rev-vdW-DF2 run on tungstenite (S2W) [#194] finished: lowest zone-center optical phonon frequency (negative if imaginary) = 26.08 cm-1, κl,avg (300 K) = 118.1 W/(m K), basal-plane (⊥ c) lattice thermal conductivity at room temperature = 175.7 W/(m K), c-axis lattice thermal conductivity at room temperature = 3.017 W/(m K) [measured: thermal conductivity 53 W/(m K) (bilayer), thermal conductivity 124 W/(m K) (in the basal plane, 295 K), thermal conductivity 1.7 W/(m K) (along c, 295 K)]
GGA-PBEsol run on TaRuAl intermetallic [#63] finished: compression modulus = 217 GPa
revM11 run on F5P [#194], under 0.5 GPa finished: calculated Eg (direct) = 15.74 eV
GGA-PBEsol run on CO8Si3 [#5] finished: average distance between Si and its 4 nearest neighbours = 1.628 Å, average distance between C and its 4 nearest neighbours = 1.391 Å
GGA-PBEsol run on As2PRbSr3Zn [#25] finished: lowest zone-center optical phonon frequency (negative if imaginary) = -41.64 cm-1
DFT-LDA run on KNa2H3 (potassium sodium hydride) [#71] (remark: doubtful) finished: conduction-band effective mass = 0.49 m_0
PET-OMAD-S (machine-learned potential) run on Zn2In3GaO8 (zinc indium gallium oxide) [#166] finished: volume = 12 Å³ per atom
r²SCAN run on AlF6Sb [#12] (remark: doubtful) finished: conduction-band effective mass = 1.09 m_0
r²SCAN run on In4PSb3 [#8], +1% [001] uniaxial strain finished: length of lattice vector a = 16.78 Å, lattice parameter b = 4.501 Å, c = 7.879 Å, mass density = 5.405 g cm⁻³, avg. NN distance rNN = 2.710 Å, minimum first-shell distance around Sb = 2.787 Å
r²SCAN run on TaWTi intermetallic [#38] finished: mass density = 13.61 g cm⁻³, avg. NN distance rNN = 2.762 Å, length of lattice vector a = 3.229 Å, lattice parameter b = 4.554 Å, c = 13.70 Å, mean bond length between the Ti site and its 8 nearest neighbours = 2.817 Å
SevenNet-0 (machine-learned potential) run on LaBiAl2O6 (lanthanum bismuth aluminum oxide) [#44], -1.5% [100] uniaxial strain finished: volume = 11 Å³ per atom
HSE12s run on VCuPd2 intermetallic [#119] (remark: doubtful) finished: volume = 14 Å³ per atom
DFT-LDA run on TiTa2Cr [P4/mmm] finished: density of states within about 0.2 eV of the Fermi energy = 1.473 states/eV per atom, Fermi velocity averaged over the Fermi surface = 3.559 10⁵ m/s
r²SCAN run on Cd2Cl2F4InTl [#107], under 1 GPa finished: total (electronic + ionic) dielectric constant = 23
GGA-PBEsol run on Sc2MoAl2Ga [C2/m] finished: lowest zone-center optical phonon frequency (negative if imaginary) = 125.0 cm-1
r²SCAN run on TiCu3Al4 intermetallic [#123] finished: volume = 14 Å³ per atom
r²SCAN run on CdCsO4RbZr [#82] finished: volume = 21 Å³ per atom
SevenNet-0 (machine-learned potential) run on LiNaMoO4 (lithium sodium molybdenum oxide) [#82] finished: lowest zone-center optical phonon frequency (negative if imaginary) = 123.5 cm-1
HSE run on Ru2Cu intermetallic [#139] finished: density of states within about 0.2 eV of the Fermi energy = 0.508 states/eV per atom, Fermi velocity averaged over the Fermi surface = 6.511 10⁵ m/s
GGA-PBEsol run on rutile O2Sn [#136], -4.5% [110] uniaxial strain (remark: without LO-TO splitting) finished: highest Γ-point phonon frequency = 794 cm-1 [measured: unstrained O2Sn (rutile, P42/mnm): highest zone-centre phonon 777 cm⁻¹ (single crystal, B2g mode)]
r2SCAN+D4 run on InAl2N3 (indium aluminum nitride) [#156], +1.5% biaxial strain parallel to (10-10) finished: calculated bandgap = 1.2 eV
DFT-LDA run on PtCu2 intermetallic [#189], lattice parameters set to NiCu2 values finished: density of states within about 0.2 eV of the Fermi energy = 0.454 states/eV per atom
GGA-PBEsol run on Ti3Pt2Si (titanium platinum silicide) [#123] finished: lowest zone-center optical phonon frequency (negative if imaginary) = 67.89 cm-1
r²SCAN run on Li2Ba2ZrS5 (lithium barium zirconium sulfide) [#12], -1% biaxial strain parallel to (001) finished: longest Zr–X distance (X = first-shell neighbor) = 2.651 Å, out-of-plane strain normal to (001) = 0.934 %